Task: estimate the DFT (PBEsol) result for the (100) SrCl₄ surface (P-1) (slab thickness = 20.3 Å).
Answer: surface energy σ 0.16 J m⁻²

Task: estimate the hybrid DFT (HSE06) result for a neutral native Ca interstitial in 6H-Ba₃CaRu₂O₉ (vs. pure elements, 30 atoms/cell) (remark: not the ground state; doubtful: it includes the strain energy of another functional's geometry).
Answer: energy of formation -1.12 eV

Q: What does DFT (PBEsol) give for a neutral Ga-on-Pt antisite defect in ScPt₂Zn₂Ga₂ (R-3m) (supercell of 28 atoms)?
A: The DOS near E_F (about ±0.4 eV) is 0.387 states/eV per atom.

Task: estimate the rMS-RPBEl result for a neutral O vacancy (next to 1 Li and 1 Ta) in LiBa3Ta2O9 (P-3m1) (30-atom cell, from the pure elements) (remark: doubtful: it includes the strain energy of another functional's geometry).
Answer: energy of formation -0.59 eV

Task: estimate the DFT (PBEsol) result for W₂Ru₃Ni (P1).
Answer: DOS near E_F (about ±0.4 eV) 1.059 states/eV per atom

Task: estimate the hybrid DFT (HSE06) result for the (001) BiInSe₃ surface (Pnma) (slab thickness = 13.5 Å).
Answer: ionization potential (IP) 6.01 eV

Q: What does TM give for a neutral Rh vacancy in Mg₆RhAg (I4/mmm) (supercell of 72 atoms)?
A: The DOS near E_F (about ±0.4 eV) is 0.357 states/eV per atom.

Task: estimate the vdW-DF result for a neutral Pd-on-In antisite defect (next to 6 In, 6 Pd and 1 Pt) in PtPd₃In₄ (R3) (vs. pure elements, 32 atoms/cell) (remark: doubtful: it includes the strain energy of another functional's geometry).
Answer: energy of formation 0.48 eV

Task: estimate the DFT (PBEsol) result for the (010) Ni₂CuAl₄ surface (Amm2) (slab thickness = 4.1 Å).
Answer: surface energy σ 2.08 J m⁻²

Q: What does HSEsol give for the (110) surface of AuAg (Pmma) (12.2 Å film)?
A: The work function φ is 4.65 eV.

Q: What does DFT (r2SCAN) give for a P-on-Ge substitution (site 4 of 8) in Ge₁₁Si (C2) (1 out of 33)?
A: The a-axis length is 5.661 angstrom, the b is 16.96 angstrom, the lattice parameter c is 5.659 angstrom, the ⟨d⟩ from the doped site to its 4 NNs is 2.425 angstrom and the relative change in volume per atom is 0.419 %.

Q: What does HISS give for Au₃Al₃SeS₅ (Cm)?
A: The calculated bandgap is 2.69 eV.

Task: estimate the DFT (PBEsol) result for MgPt₃Ga₃ (R-3).
Answer: formation energy from the elements -0.66 eV per atom

Task: estimate the r2SCANh result for Zr4Se7S (R3m).
Answer: calculated bandgap 0.81 eV

Q: What does HSE06+D3(BJ) give for an O-on-F substitution (site 4 of 6) in BaBi₂F₁₂ (P-1) (1 out of 24)?
A: The calculated gap between the highest occupied and lowest unoccupied levels is 3.478 eV, the total magnetic moment per cell is 1 Bohr magnetons and the maximum local spin moment is 0.948 Bohr magnetons.

Q: What does DFT-LDA give for a neutral Ag vacancy (site 4 of 4) in Ag7Al (P-1) (24-atom cell, Ag-rich) (remark: doubtful: it includes the strain energy of another functional's geometry)?
A: The energy of formation is 1.17 eV.

Task: estimate the hybrid DFT (HSE06) result for the (110) W₃MoN₄ surface (Pmn2₁) (slab thickness = 8.1 Å).
Answer: calculated bandgap 0.00 eV

Q: What does hybrid DFT (HSE06) give for a neutral Ba vacancy (site 2 of 2) in Ba4La3YTe8 (R-3m) (32-atom cell)?
A: The DOS near E_F (about ±0.4 eV) is 0.370 states/eV per atom.

Q: What does vdW-DF2 give for the (10-10) Zr₆SiSb₂ surface (P-62m) (slab thickness = 13.0 Å)?
A: The DOS near E_F (about ±0.2 eV) is 0.822 states/eV per atom.

Task: estimate the DFT (r2SCAN) result for the (10-11) surface of Hf4C3 (R-3m) (11.3 Å film).
Answer: work function φ 4.31 eV

Task: estimate the hybrid DFT (HSE06) result for Y₄ScSiTe₅ (C2/m) (remark: doubtful: it includes the strain energy of another functional's geometry).
Answer: formation energy from the elements -1.49 eV per atom

Task: estimate the MGGAC result for the (11-20) AgTlO₂ surface (R-3m) (slab thickness = 3.4 Å).
Answer: calculated bandgap 0.98 eV

Q: What does DFT (r2SCAN) give for BaZnSeS (P2/m)?
A: The B_0 is 27 GPa.

Task: estimate the hybrid DFT (HSE06) result for the (010) surface of AgBi2S3F (P21/m) (7.9 Å film).
Answer: electron affinity 3.60 eV

Q: What does r2SCAN+rVV10 give for a neutral S vacancy (site 2 of 6) in Mg₃Pb₅S₈ (Amm2) (supercell of 32 atoms)?
A: The calculated largest energy gap near the Fermi level is 0.815 eV and the calculated gap between the highest occupied and lowest unoccupied levels is 0.815 eV.

Task: estimate the DFT (r2SCAN) result for the (110) surface of Fe4Ge (I4/m) (4.4 Å film).
Answer: work function φ 4.17 eV

Q: What does DFT (r2SCAN) give for Pt substituting for Co (site 4 of 4) in TiTaNb2Co8 (P3m1) (1 in 24) (remark: doubtful)?
A: The substitution energy E_sub is -0.72 eV.

Q: What does DFT (PBEsol) give for Zr₂TiRh₃ (Immm)?
A: The formation energy from the elements is -0.81 eV per atom.

Task: estimate the DFT (PBEsol) result for the (10-10) Pt₃Al₂ surface (P6₃/mmc) (slab thickness = 9.3 Å).
Answer: work function φ 4.65 eV

Task: estimate the PET-OMat-S+D3(BJ) (machine-learned potential) result for a Bi-on-Hf substitution in CsRbAg₂HfSe₄ (P2) (1 out of 4).
Answer: substitution energy E_sub 4.38 eV

Q: What does vdW-DF3-opt1 give for Hf₄S₄Se₃Te (P3m1)?
A: The DOS near E_F (about ±0.4 eV) is 0.202 states/eV per atom.

As measured, bulk La2ZnTiO6 (P21/c) has a band gap of 3.9 eV (powder, diffuse reflectance).
Q: What does BEEF-vdW give for the (010) double perovskite La₂ZnTiO₆ surface (slab thickness = 11.2 Å)?
A: The calculated bandgap is 3.03 eV.